{"formula": "Nb2V2CN3", "sg": "Imm2", "case": "neutral Nb-on-V antisite, 32-atom cell", "xc": "r2SCAN meta-GGA", "remark": "doubtful", "density of states within about 0.4 eV of the Fermi level [states/eV per atom]": 0.408}
{"formula": "trigonal Sn2S2SeTe", "sg": "P3m1", "case": "As_Te, 1 out of 4", "xc": "PBE+D3(BJ)", "density of states within about 0.4 eV of the Fermi level [states/eV per atom]": 0.255}
{"formula": "monoclinic Si8GeCSn6", "sg": "Cm", "xc": "AM05", "density of states within about 0.4 eV of the Fermi level [states/eV per atom]": 0.200}
{"formula": "Ba4TiFeTa2O12", "sg": "I4/mmm", "xc": "WC", "density of states within about 0.4 eV of the Fermi level [states/eV per atom]": 0.173, "spin polarisation near the Fermi level [%]": -85.22, "largest spin moment on one atom [μB]": 3.533}
{"formula": "Re2MoO9", "sg": "Cmmm", "case": "N substituting for O (site 4 of 4), 1 in 18", "xc": "DFT (PBE)", "density of states within about 0.4 eV of the Fermi level [states/eV per atom]": 0.236}
{"formula": "cubic CdSc3C", "sg": "Pm-3m", "xc": "DFT (PBE)", "remark": "doubtful", "density of states within about 0.4 eV of the Fermi level [states/eV per atom]": 0.885}
{"formula": "rhombohedral AgMg", "sg": "R-3m", "xc": "DFT (PBEsol)", "density of states within about 0.4 eV of the Fermi level [states/eV per atom]": 0.310}
{"formula": "B2 NiAl", "sg": "Pm-3m", "case": "Ga substituting for Al, 6.25% Ga", "xc": "DFT (PBEsol)", "density of states within about 0.4 eV of the Fermi level [states/eV per atom]": 0.450}
{"formula": "hexagonal MoTiSe4", "sg": "P-6m2", "case": "In_Mo, 1 out of 4", "xc": "GFN1-xTB (tight binding)", "remark": "doubtful: it relaxed to a cell whose proportions differ from the given one's by over 8%", "density of states within about 0.4 eV of the Fermi level [states/eV per atom]": 0.973}
{"formula": "Ba2IrO4", "sg": "I4/mmm", "xc": "DFT (PBEsol)", "density of states within about 0.4 eV of the Fermi level [states/eV per atom]": 0.472}
{"formula": "cubic PtNi7", "sg": "Fm-3m", "xc": "DFT (PBE)", "density of states within about 0.4 eV of the Fermi level [states/eV per atom]": 1.528, "spin polarisation near the Fermi level [%]": -64.60, "largest spin moment on one atom [μB]": 0.802}
{"formula": "monoclinic SnGe10Si", "sg": "Pm", "case": "neutral v_Ge (site 7 of 10), calculated in a cell of 24 atoms", "xc": "DFT (PBEsol)", "density of states within about 0.4 eV of the Fermi level [states/eV per atom]": 0.188}
{"formula": "monoclinic WTi2HfSi8", "sg": "Pm", "case": "neutral Hf_Ti (site 2 of 2), calculated in a cell of 24 atoms", "xc": "DFT-LDA", "density of states within about 0.4 eV of the Fermi level [states/eV per atom]": 0.388}
{"formula": "monoclinic TiZrSe2Te2", "sg": "Pm", "case": "As_Se (next to 2 Ti and 1 Zr), 1 out of 8", "xc": "PBE+D3(BJ)", "density of states within about 0.4 eV of the Fermi level [states/eV per atom]": 0.351}
{"formula": "rhombohedral Hf2CN", "sg": "R-3m", "case": "neutral v_N, calculated in a cell of 28 atoms", "xc": "DFT (PBEsol)", "density of states within about 0.4 eV of the Fermi level [states/eV per atom]": 0.217}
{"formula": "trigonal ordered Bi2Te0.25Se0.75", "sg": "P3m1", "xc": "PBE+D3(BJ)", "density of states within about 0.4 eV of the Fermi level [states/eV per atom]": 0.439}
{"formula": "rhombohedral Bi", "sg": "R-3m", "case": "neutral H interstitial, 32-atom cell", "xc": "DFT (PBE)", "density of states within about 0.4 eV of the Fermi level [states/eV per atom]": 0.271}
{"formula": "Pd2GeSi", "sg": "Pmn21", "case": "Sb substituting for Ge, under -3% of biaxial strain in the (010) plane (on the ordered crystal's own axes), 12.5% Sb", "xc": "DFT (PBE)", "density of states within about 0.4 eV of the Fermi level [states/eV per atom]": 0.276}
{"formula": "hexagonal NbTaS2Te2", "sg": "P-6m2", "case": "Br_Te, with 25% bromine", "xc": "DFT (PBEsol)", "remark": "doubtful", "density of states within about 0.4 eV of the Fermi level [states/eV per atom]": 0.634}
{"formula": "orthorhombic ordered NbAs0.5P0.5", "sg": "Imm2", "case": "neutral Cu_i, calculated in a cell of 36 atoms", "xc": "DFT-LDA", "remark": "doubtful: the average over energy may be far from the value at the Fermi level itself, and can even change the other way", "density of states within about 0.4 eV of the Fermi level [states/eV per atom]": 0.290}
{"formula": "trigonal WTaSSe3", "sg": "P3m1", "xc": "r2SCAN+rVV10", "density of states within about 0.4 eV of the Fermi level [states/eV per atom]": 0.335}
{"formula": "trigonal Cd3SSe2", "sg": "P-3m1", "case": "Al_Cd (next to 6 Se), 1 out of 12", "xc": "SCAN", "density of states within about 0.4 eV of the Fermi level [states/eV per atom]": 0.070}
{"formula": "trigonal PtCrSe4", "sg": "P-3m1", "case": "Sb_Se (next to 3 Cr), 1 out of 16", "xc": "LAK", "density of states within about 0.4 eV of the Fermi level [states/eV per atom]": 0.263, "spin polarisation near the Fermi level [%]": 12.48, "net spin moment of the cell [μB]": 10.33, "largest spin moment on one atom [μB]": 3.123}
{"formula": "YCuAs2", "sg": "P4/nmm", "case": "P substituting for As (4-fold site), 1 in 16", "xc": "DFT (PBEsol)", "density of states within about 0.4 eV of the Fermi level [states/eV per atom]": 0.237}
{"formula": "La5Sn3I", "sg": "P63/mcm", "xc": "r2SCAN+rVV10", "density of states within about 0.4 eV of the Fermi level [states/eV per atom]": 0.783}
{"formula": "orthorhombic Sn8AuIn", "sg": "C222", "xc": "DFT (PBE)", "density of states within about 0.4 eV of the Fermi level [states/eV per atom]": 0.428}
{"formula": "rhombohedral SnCdAs2", "sg": "R-3m", "xc": "r2SCAN meta-GGA", "density of states within about 0.4 eV of the Fermi level [states/eV per atom]": 0.472}
{"formula": "AuCuSnBi", "sg": "P3m1", "case": "In substituting for Sn, 1 in 9", "xc": "DFT (PBE)", "density of states within about 0.4 eV of the Fermi level [states/eV per atom]": 0.386}
{"formula": "HfZr2Ti3N6", "sg": "Cm", "case": "S substituting for N (next to 1 Hf, 3 Ti and 2 Zr), 16.7% S", "xc": "DFT (PBEsol)", "density of states within about 0.4 eV of the Fermi level [states/eV per atom]": 0.405}
{"formula": "Cu", "sg": "Fm-3m", "case": "neutral O interstitial, 27-atom cell", "xc": "PBE+D3(BJ)", "density of states within about 0.4 eV of the Fermi level [states/eV per atom]": 0.269}
{"formula": "cubic VNb", "sg": "Pm-3m", "xc": "DFT (PBEsol)", "density of states within about 0.4 eV of the Fermi level [states/eV per atom]": 1.549, "shear modulus (Hill average) [GPa]": 19.86, "Young's modulus (Hill average) [GPa]": 57.54, "highest zone-centre vibration of the computed cell [cm⁻¹]": 245.8, "Drude plasma energy (mean over directions) [eV]": 8.474, "resistivity times mean free path, ρλ (mean over directions) [10⁻¹⁶ Ω m²]": 3.592, "expt.": "VNb (alloy, Im-3m): shear modulus 39.7 GPa (Hill average of constants from in-situ neutron diffraction), Young's modulus 109.7 GPa (Hill average of constants from in-situ neutron diffraction)"}
{"formula": "1T-NiTe2", "sg": "P-3m1", "case": "neutral Te_Ni, calculated in a cell of 27 atoms", "xc": "DFT (PBEsol)", "remark": "doubtful", "density of states within about 0.4 eV of the Fermi level [states/eV per atom]": 0.512}